Simulation summary

r2SCAN gives Sc₃S₂ [R3̄m] (-4.5% biaxial strain in the (10-10) plane) a cell length a of 3.654 angstrom, a unit-cell parameter c of 25.17 angstrom, a density of 3.558 g/cm³, a mean nearest-neighbour distance of 2.534 angstrom, a shortest center-to-vertex distance in the Sc coordination polyhedron of 2.534 angstrom and a largest Sc–ligand distance in the first coordination shell of 2.579 angstrom.
r2SCAN predicts that Cs₃RbSn₄Bi₄ [Cm] (-3% uniaxial strain along [001]) has a cell length a of 29.52 angstrom, a b-axis lattice constant of 4.672 angstrom, a unit-cell parameter c of 7.723 angstrom, a density of 5.797 g/cm³, a mean nearest-neighbour distance of 3.270 angstrom and a shortest center-to-vertex distance in the Rb coordination polyhedron of 3.807 angstrom.
r²SCAN+rVV10 gives SnHfMoS6 [P3m1] a cell length a of 3.524 angstrom, a unit-cell parameter c of 17.57 angstrom, a density of 5.146 g/cm³ and a mean nearest-neighbour distance of 2.507 angstrom.
r2SCAN predicts that PtSn4-type IrSn₄ (-3.6% biaxial strain in the (010) plane) has a cell length a of 6.122 angstrom, a b-axis lattice constant of 11.93 angstrom, a unit-cell parameter c of 6.077 angstrom, a density of 9.988 g/cm³, a mean nearest-neighbour distance of 2.731 angstrom and a shortest center-to-vertex distance in the Ir coordination polyhedron of 2.731 angstrom.
r2SCAN gives Ir₃Cd₇ [Im3̄m] a cell length a of 9.441 angstrom, a density of 10.76 g/cm³, a mean nearest-neighbour distance of 2.759 angstrom, a shortest center-to-vertex distance in the Ir coordination polyhedron of 2.728 angstrom and a largest Ir–ligand distance in the first coordination shell of 2.805 angstrom.
r2SCAN gives SrSn₃Ti₄O₁₂ [Amm2] (-1% uniaxial strain along [010]) a cell length a of 7.651 angstrom, a b-axis lattice constant of 7.517 angstrom, a unit-cell parameter c of 9.285 angstrom, a density of 5.144 g/cm³, a mean nearest-neighbour distance of 1.957 angstrom and a shortest center-to-vertex distance in the Sn coordination polyhedron of 2.263 angstrom.
PBEsol gives MoIrCo₆ [P4/mmm] a cell length a of 3.550 angstrom, a unit-cell parameter c of 7.087 angstrom, a density of 11.93 g/cm³ and a mean nearest-neighbour distance of 2.505 angstrom.
HSE06+D3 predicts that TeAsI [P21/m] (-1.2% biaxial strain in the (100) plane) has a cell length a of 7.130 angstrom, a b-axis lattice constant of 3.983 angstrom, a unit-cell parameter c of 6.961 angstrom, a density of 5.539 g/cm³, a mean nearest-neighbour distance of 2.800 angstrom and a shortest center-to-vertex distance in the As coordination polyhedron of 2.684 angstrom.
PBEsol predicts that InGaPSb [Pmmm] has a cell length a of 3.628 angstrom, a b-axis lattice constant of 4.576 angstrom, a unit-cell parameter c of 5.077 angstrom, a density of 6.644 g/cm³ and a mean nearest-neighbour distance of 2.920 angstrom.
r2SCAN gives Cd₄ZnO₅ [R3m] (at 4 GPa) a cell length a of 3.452 angstrom, a unit-cell parameter c of 43.61 angstrom, a density of 6.587 g/cm³, a mean nearest-neighbour distance of 2.104 angstrom, a shortest center-to-vertex distance in the Cd coordination polyhedron of 2.160 angstrom and a largest Cd–ligand distance in the first coordination shell of 2.183 angstrom.
HSE06 predicts that LiTaO₃ [Pnma] (at 3 GPa) has a cell length a of 5.049 angstrom, a b-axis lattice constant of 8.330 angstrom, a unit-cell parameter c of 4.676 angstrom, a density of 7.967 g/cm³, a mean nearest-neighbour distance of 1.902 angstrom and a shortest center-to-vertex distance in the O coordination polyhedron of 1.901 angstrom. In the lab, LiTaO3 (R3c) at ambient pressure shows a density of 7.4564 g/cm³ (single crystal).
r2SCAN predicts that Fr₃RbCu₄ [Pmmm] (+1% biaxial strain in the (001) plane) has a cell length a of 4.353 angstrom, a b-axis lattice constant of 6.162 angstrom, a unit-cell parameter c of 12.11 angstrom, a density of 5.158 g/cm³, a mean nearest-neighbour distance of 3.684 angstrom and a shortest center-to-vertex distance in the Cu coordination polyhedron of 3.615 angstrom.
HSE06+D3 gives C7H3ClN2O2 [P-1] (+1.6% uniaxial strain along [010]) a cell length a of 7.086 angstrom, a b-axis lattice constant of 7.817 angstrom, a unit-cell parameter c of 7.724 angstrom, a density of 1.596 g/cm³, a mean nearest-neighbour distance of 1.222 angstrom and a shortest center-to-vertex distance in the O coordination polyhedron of 1.220 angstrom. When C7H3ClN2O2 (P-1) is measured, a = 7.226, b = 7.761, c = 7.797 Å (single crystal, 294 K, single-crystal X-ray diffraction, on the paper's own axes).
HSE06 gives Cu₃As₂O₈ [P1̄] (-0.75% uniaxial strain along [100]) (remark: not the ground state) a cell length a of 5.036 angstrom, a b-axis lattice constant of 5.627 angstrom, a unit-cell parameter c of 6.383 angstrom, a density of 4.890 g/cm³, a mean nearest-neighbour distance of 1.736 angstrom and a shortest center-to-vertex distance in the As coordination polyhedron of 1.656 angstrom. Experiment gives unstrained Cu3As2O8 (lammerite, P21/c) a density of 5.263 g/cm³ (X-ray density from cell).
r2SCAN predicts that Ti₃Ir₂NiGa₂Al [Amm2] has a cell length a of 3.012 angstrom, a b-axis lattice constant of 12.35 angstrom, a unit-cell parameter c of 7.076 angstrom, a density of 9.505 g/cm³ and a mean nearest-neighbour distance of 2.541 angstrom.
r2SCAN predicts that Bi₂AsSeCl [I4̄m2] (at 1 GPa) has a cell length a of 4.567 angstrom, a unit-cell parameter c of 13.15 angstrom, a density of 7.356 g/cm³, a mean nearest-neighbour distance of 2.986 angstrom, a shortest center-to-vertex distance in the Se coordination polyhedron of 3.611 angstrom and a largest Se–ligand distance in the first coordination shell of 4.002 angstrom.
HSE06+D3 gives C₄Br₆ [R3̄m] (at 4.5 GPa) a cell length a of 9.462 angstrom, a unit-cell parameter c of 8.441 angstrom, a density of 4.015 g/cm³, a mean nearest-neighbour distance of 1.685 angstrom and an average distance from the Br site to the atoms in its nearest-neighbour shell of 1.924 angstrom.
r²SCAN+D3(BJ) gives CS2 [Cmce] (at 3 GPa) a cell length a of 5.695 angstrom, a b-axis lattice constant of 5.086 angstrom, a unit-cell parameter c of 8.566 angstrom, a density of 2.038 g/cm³ and a mean nearest-neighbour distance of 1.549 angstrom. Experimentally, CS2 (phase not stated) at ambient pressure has a density of 1.5539 g/cm³ (157.5 K).
PBEsol gives Co₄Cu₃ [I4/mmm] a cell length a of 2.503 angstrom, a unit-cell parameter c of 24.17 angstrom, a density of 9.350 g/cm³, a mean nearest-neighbour distance of 2.426 angstrom, a shortest center-to-vertex distance in the Cu coordination polyhedron of 2.503 angstrom and a largest Cu–ligand distance in the first coordination shell of 2.519 angstrom.
r²SCAN+rVV10 gives Sn₃PtSSe₇ [Cm] a cell length a of 24.89 angstrom, a b-axis lattice constant of 3.776 angstrom, a unit-cell parameter c of 6.529 angstrom, a density of 6.355 g/cm³, a mean nearest-neighbour distance of 2.602 angstrom and a lattice parameter β (conventional cell) of 104.7 degrees.
r2SCAN gives MnS [I4̄m2] a cell length a of 3.948 angstrom, a unit-cell parameter c of 5.470 angstrom, a density of 3.388 g/cm³ and a mean nearest-neighbour distance of 2.402 angstrom. In the lab, MnS (Fm-3m) shows a density of 4 g/cm³ (green form).
r2SCAN predicts that AgAlO2 [Pna21] has a cell length a of 5.392 angstrom, a b-axis lattice constant of 6.968 angstrom, a unit-cell parameter c of 5.421 angstrom, a density of 5.441 g/cm³, a mean nearest-neighbour distance of 1.904 angstrom and a shortest center-to-vertex distance in the Al coordination polyhedron of 1.755 angstrom. In experiments on it, a = 5.431, b = 6.98, c = 5.375 Å (diffraction, on the paper's own axes).
PBEsol predicts that Fe5Pt3 [I-4m2] has a cell length a of 3.712 angstrom, a unit-cell parameter c of 15.03 angstrom, a density of 13.86 g/cm³, a mean nearest-neighbour distance of 2.593 angstrom, a shortest center-to-vertex distance in the Pt coordination polyhedron of 2.583 angstrom and a largest Pt–ligand distance in the first coordination shell of 2.687 angstrom.
r2SCAN gives K₂TaNbO₆ [Cm] (+1% uniaxial strain along [001]) a cell length a of 5.651 angstrom, a b-axis lattice constant of 5.646 angstrom, a unit-cell parameter c of 8.077 angstrom, a density of 5.774 g/cm³, a mean nearest-neighbour distance of 2.089 angstrom and a shortest center-to-vertex distance in the O coordination polyhedron of 1.895 angstrom.
r2SCAN predicts that CsRbNbCl₄Br₂ [I4̄m2] (-3% uniaxial strain along [001]) has a cell length a of 7.448 angstrom, a unit-cell parameter c of 10.06 angstrom, a density of 3.648 g/cm³, a mean nearest-neighbour distance of 2.726 angstrom, a shortest center-to-vertex distance in the Cs coordination polyhedron of 3.647 angstrom and a largest Cs–ligand distance in the first coordination shell of 3.725 angstrom.
r2SCAN gives Pb₄SnS₂Se₃ [R3̄m] (-1% biaxial strain in the (0001) plane) a cell length a of 4.246 angstrom, a unit-cell parameter c of 53.08 angstrom, a density of 7.505 g/cm³, a mean nearest-neighbour distance of 3.000 angstrom, a shortest center-to-vertex distance in the Pb coordination polyhedron of 2.987 angstrom and a largest Pb–ligand distance in the first coordination shell of 3.073 angstrom.
r2SCAN gives D019 Ti3In [P63/mmc] (+0.5% biaxial strain in the (0001) plane) a cell length a of 5.932 angstrom, a unit-cell parameter c of 4.760 angstrom, a density of 5.917 g/cm³, a mean nearest-neighbour distance of 2.928 angstrom, a shortest center-to-vertex distance in the Ti coordination polyhedron of 2.924 angstrom and a largest Ti–ligand distance in the first coordination shell of 2.990 angstrom. Experiment gives unstrained Ti3In (D0_19 (Ni3Sn type), P63/mmc) a = 5.89 Å (298 K, X-ray diffraction).
r2SCAN gives TaNbAs₂ [Imm2] (-2.4% biaxial strain in the (001) plane) a cell length a of 3.359 angstrom, a b-axis lattice constant of 3.375 angstrom, a unit-cell parameter c of 12.05 angstrom, a density of 10.30 g/cm³, a mean nearest-neighbour distance of 2.591 angstrom and a shortest center-to-vertex distance in the As coordination polyhedron of 2.590 angstrom.
r2SCAN predicts that Cu2GaAlSe4 [Aem2] has a cell length a of 7.919 angstrom, a b-axis lattice constant of 7.935 angstrom, a unit-cell parameter c of 11.12 angstrom, a density of 5.132 g/cm³, a mean nearest-neighbour distance of 2.383 angstrom and a shortest center-to-vertex distance in the Ga coordination polyhedron of 2.398 angstrom.
r2SCAN gives PbTi3O7 [P21/m] (+3% uniaxial strain along [010]) a cell length a of 6.546 angstrom, a b-axis lattice constant of 3.928 angstrom, a unit-cell parameter c of 10.64 angstrom, a density of 5.667 g/cm³, a mean nearest-neighbour distance of 1.924 angstrom and a shortest center-to-vertex distance in the Ti coordination polyhedron of 1.771 angstrom. Experiment gives unstrained PbTi3O7 (monoclinic, P21/m) a density of 5790 kg/m³.
PBEsol gives UPd₂Ge₂ [I4/mmm] a cell length a of 4.086 angstrom, a unit-cell parameter c of 10.49 angstrom, a density of 11.31 g/cm³ and a mean nearest-neighbour distance of 2.578 angstrom. When it is measured, a = 4.2, c = 10.23 Å (ThCr2Si2 type).
r2SCAN gives ZrRuSi [Pnma] (+1.2% uniaxial strain along [001]) a cell length a of 6.483 angstrom, a b-axis lattice constant of 4.070 angstrom, a unit-cell parameter c of 7.348 angstrom, a density of 7.550 g/cm³, a mean nearest-neighbour distance of 2.567 angstrom and a shortest center-to-vertex distance in the Ru coordination polyhedron of 2.434 angstrom.